[PBE+U] Eu3Pt4Ge16 (I4/mmm): lattice constant a = 6.464 Å, lattice constant c = 23.43 Å
[GGA-PBE] distrontium rhodate (I4/mmm), at a pressure of 6 GPa: lattice constant a = 3.872 Å, lattice constant c = 12.55 Å, density = 6.038 g/cm³, mean distance to the nearest neighbour = 2.099 Å [experiment: Sr2RhO4 (K2NiF4 type, I4/mmm) at ambient pressure: a = 3.85, c = 12.9 Å (sample not phase-pure, X-ray diffraction)]
[GGA-PBE] ScCuS2 (P3m1), at a pressure of 3 GPa: lattice constant a = 3.715 Å, lattice constant c = 5.958 Å, density = 4.026 g/cm³, mean distance to the nearest neighbour = 2.333 Å, shortest distance from Cu to its first shell of neighbours = 2.252 Å, longest distance from Cu to its first shell of neighbours = 2.296 Å [experiment: ScCuS2 (P3m1) at ambient pressure: a = 3.733, c = 6.098 Å (diffraction)]
[rev-vdW-DF2] Ge2Ga2Se5 (P-3m1): lattice constant a = 3.834 Å, lattice constant c = 15.70 Å, density = 5.644 g/cm³, mean distance to the nearest neighbour = 2.654 Å
[GGA-PBE] beta-lithium metatitanate (C2/c): lattice constant a = 5.088 Å, lattice constant b = 8.836 Å, lattice constant c = 9.799 Å, density = 3.363 g/cm³, mean distance to the nearest neighbour = 2.009 Å, β of the conventional cell = 100.3 ° [experiment: a = 5.049, b = 8.807, c = 9.715 Å (powder X-ray diffraction, on the paper's own axes), density = 3.42 g/cm³]
[GGA-PBEsol] MoAl5 (R-3c): lattice constant a = 4.917 Å, lattice constant c = 26.19 Å, density = 4.195 g/cm³, mean distance to the nearest neighbour = 2.713 Å [experiment: a = 4.951, c = 26.23 Å (diffraction); MoAl5 (phase not stated): density = 3.981 g/cm³ (X-ray)]
[GGA-PBEsol] rutile VO2 (P42/mnm), +1% biaxial strain in the (001) plane: lattice constant a = 4.585 Å, lattice constant c = 2.787 Å, density = 4.701 g/cm³, mean distance to the nearest neighbour = 1.908 Å, shortest distance from O to its first shell of neighbours = 1.908 Å, longest distance from O to its first shell of neighbours = 1.939 Å [experiment: unstrained VO2 (C4 (rutile type), P42/mnm): density = 4.65 g/cm³; unstrained VO2 (rutile, P42/mnm): a = 4.555, c = 2.851 Å]
[GGA-PBE] In3PSb2 (I4/mmm), +1.6% uniaxial deformation along [001]: lattice constant a = 4.196 Å, lattice constant c = 18.26 Å, density = 6.396 g/cm³, mean distance to the nearest neighbour = 2.846 Å, shortest distance from P to its first shell of neighbours = 2.706 Å, longest distance from P to its first shell of neighbours = 2.967 Å
[GGA-PBEsol] Ge3Si5 (Pmm2), +2% equibiaxial strain in (001): lattice constant a = 3.989 Å, lattice constant b = 3.993 Å, lattice constant c = 10.84 Å, density = 3.445 g/cm³, mean distance to the nearest neighbour = 2.402 Å, shortest distance from Si to its first shell of neighbours = 2.386 Å
[GGA-PBEsol] TaNbC (P2/m), +0.5% equibiaxial strain in (001): lattice constant a = 4.957 Å, lattice constant b = 3.118 Å, lattice constant c = 5.353 Å, density = 11.48 g/cm³, mean distance to the nearest neighbour = 2.178 Å, shortest distance from C to its first shell of neighbours = 2.176 Å
[GGA-PBE] In3B3P5As (P3m1), +2% uniaxial deformation along [0001]: lattice constant a = 3.677 Å, lattice constant c = 19.52 Å, density = 4.407 g/cm³, mean distance to the nearest neighbour = 2.207 Å, shortest distance from P to its first shell of neighbours = 1.976 Å, longest distance from P to its first shell of neighbours = 2.531 Å
[GGA-PBE] breithauptite (nickel monoantimonide) (P63/mmc), +0.75% equibiaxial strain in (0001): lattice constant a = 3.999 Å, lattice constant c = 5.128 Å, density = 8.437 g/cm³, mean distance to the nearest neighbour = 2.603 Å, shortest distance from Sb to its first shell of neighbours = 2.641 Å, longest distance from Sb to its first shell of neighbours = 2.641 Å [experiment: unstrained NiSb (NiAs type, P63/mmc): a = 3.942, c = 5.155 Å; unstrained NiSb (breithauptite, P63/mmc): density = 8.23 g/cm³ (specific gravity)]